{"formula": "monoclinic Ta₃Mo", "sg": "P2₁/m, No. 11", "xc": "HSE06", "calculated energy gap [eV]": 0.00}
{"formula": "monoclinic HfS₃", "sg": "P2₁/m, No. 11", "expt.": "band gap 2.45 eV (monoclinic P2_1/m, single crystal, UV-VIS absorption)", "xc": "HSE06+D3", "calculated maximum gap around the Fermi energy [eV]": 1.928, "calculated energy separation between the highest filled and lowest empty states [eV]": 1.928}